Calculations on Cd7STe6 (R3m) ((0001)-plane biaxial strain: -0.5%) with HSE06 yield an average volume per atom of 34 Å³ per atom.
Calculations on Pt3B2 (Imma) with PBEsol yield an average volume per atom of 12 Å³ per atom.
Calculations on U2Fe2Ga (P4/mbm) with PBEsol yield an average volume per atom of 16 Å³ per atom.
With PBEsol, we obtain for Co6SiSb (P4/mmm) (ε_[001] = -0.75%, uniaxial) an average volume per atom of 11 Å³ per atom.
Calculations on Ba2Zr2N5 (P4/mmm) with SCAN yield an average volume per atom of 18 Å³ per atom.
With PBEsol, we obtain for MnCu3Te2Se2 (Cmm2) an average volume per atom of 22 Å³ per atom.
Calculations on NaGaSe2 (Ibam) with rev-vdW-DF2 yield an average volume per atom of 23 Å³ per atom.
Calculations on TaPt3 (Pm-3m) with WC yield an average volume per atom of 16 Å³ per atom. In experiments on TaPt3 (Pmmn), the volume is 15.39 Å³/atom (diffraction).
With r²SCAN, we obtain for Y3PdZn2Al3 (P-62m) an average volume per atom of 20 Å³ per atom.
With PBEsol, we obtain for pyrite titanium dioxide an average volume per atom of 9 Å³ per atom. When TiO2 (P42/mnm) is measured, the volume is 10.41 Å³/atom (diffraction).
With PET-OMat-S (machine-learned potential), we obtain for Bi5As4S (Immm) an average volume per atom of 27 Å³ per atom.
With PET-OMat-S (machine-learned potential), we obtain for SrC6 (Pm-3m) an average volume per atom of 10 Å³ per atom.
With WC, we obtain for Sr3Zn4Si2 (C2/m) (at a pressure of 6 GPa) an average volume per atom of 21 Å³ per atom.
Calculations on SrPbCu2As2 (P-3m1) with PBEsol yield an average volume per atom of 21 Å³ per atom.
Calculations on Li2CdSTe (P3m1) ((0001)-plane biaxial strain: +1.5%) with r²SCAN yield an average volume per atom of 23 Å³ per atom.
Calculations on MgCd2Sn2Se5 (R-3m) (R-3m order with 20% unlike pairs) with r²SCAN yield an average volume per atom of 24 Å³ per atom.